Computed values

compound, symmetry, case, experiment, method, remark, result
CuCo2, #140, under 12 GPa, -, PBE, -, volume 11 Å³/atom
CsCl-type AlNi, -, "biaxial ε∥ = -1%, (001) plane", "unstrained AlNi (B2, Pm-3m): density = 5.9 g/cm³ (approximate)", PBE, -, density 5.902 g/cm³; mean distance to the nearest neighbour 2.502 Å; shortest distance from Al to its first shell of neighbours 2.502 Å; longest distance from Al to its first shell of neighbours 2.502 Å; strain normal to the (001) plane 1.589 %
NbO2F, #123, -, "NbO2F (ReO3 type, Pm-3m): optical gap = 3.1 eV (diffuse reflectance)", PBE0@PBE, -, calculated smallest direct gap 4.628 eV
Ga2Li2Se3Te, #156, -, -, PBE+D3(BJ), -, density 4.320 g/cm³; mean distance to the nearest neighbour 2.477 Å; lattice constant a 4.195 Å; lattice constant c 13.06 Å; mean distance from the Li site to its 4 nearest neighbours 2.499 Å
ZnMg3O4, #221, under 20 GPa, -, LDA, -, volume 8 Å³/atom
AlGa7Sb8, #115, -, -, PET-OMat-S (machine-learned potential), -, bulk modulus 46 GPa
ReVS2Se2, #156, at the lattice parameters of MoReS2Se2, -, LDA, -, net magnetic moment 0.0 μB/atom
cubic perovskite ZrBaO3, -, under 3 GPa, "ZrBaO3 (cubic perovskite, Pm-3m) at ambient pressure: highest zone-centre phonon = 516 cm⁻¹ (single crystal, infrared reflectivity with Kramers-Kronig analysis)", PBE, without LO-TO splitting, highest zone-center phonon frequency 492 cm-1
MgSiN2, #156, -, "MgSiN2 (Pna21): smallest direct gap = 6.35 eV (film, optical transmittance)", r²SCAN, -, calculated smallest direct gap 2.146 eV
In3GaP4, Pmm2, -, -, PBEsol, -, volume 24 Å³/atom
SnInAg6, #123, "biaxial ε∥ = -4.5%, (001) plane", -, MACE-MPA-0 (machine-learned potential), -, "energy relative to the unstrained cell 18.04 meV/atom; mean in-plane stress, positive in tension -3.899 GPa"
Ru2Se3Te, #156, -, -, LDA, -, density of states within about 0.2 eV of the Fermi level 0.822 states/eV per atom
cubic ZrO2, -, -, "ZrO2 (monoclinic, P21/c): smallest direct gap = 5.3 eV (electron energy loss spectroscopy)", PBE0@PBE, -, calculated smallest direct gap 6.346 eV
PtVTe4, #10, -, -, PBE+D3(BJ), -, density of states within about 0.2 eV of the Fermi level 0.585 states/eV per atom; spin polarisation near the Fermi level 45.35 %; largest spin moment on one atom 1.613 μB
rock-salt YAs, #225, -, -, PBE, -, density of states within about 0.2 eV of the Fermi level 0.111 states/eV per atom; shear modulus (Hill average) 51.53 GPa; Young's modulus (Hill average) 126.3 GPa; elastic constant C11 180.5 GPa; elastic constant C12 24.84 GPa; elastic constant C44 38.87 GPa
CrNaTe2, #166, -, -, SevenNet-0 (machine-learned potential), -, lowest optical phonon at the zone centre (negative if imaginary) 84.39 cm⁻¹